First-principles data

Formula	Space group	Case	Functional	Remark	Volume [Å3/atom]	experiment
AuBaN	C2/c, #15	-	PET-OMat-S (machine-learned potential)	-	23.9	-
α-CF4	-	at 1.5 GPa	PET-OMat-S+D3(BJ) (machine-learned potential)	-	12.0	CF4 (C2/c) at ambient pressure: volume 13.32 Å³/atom (diffraction)
ordered NiGe0.5Si0.5	P21/m, #11	-	PET-OMAD-S (machine-learned potential)	-	12.5	-
SrAu2Sn2	P4/nmm	-	N12	-	24.8	-
MoRh8	I4/mmm, #139	(001) plane strained biaxially by -1%	PBEsol	-	13.6	-
As4Ga4HgS	R3m, #160	(10-10) plane strained biaxially by +1.2%	PET-OMat-S (machine-learned potential)	-	24.8	-
ordered Hf0.75Ti0.25Fe2	R3m, #160	-	PET-OMat-S (machine-learned potential)	-	13.7	-
Nb3O8Ti	P-3m1, #164	-	LDA	doubtful	11.8	-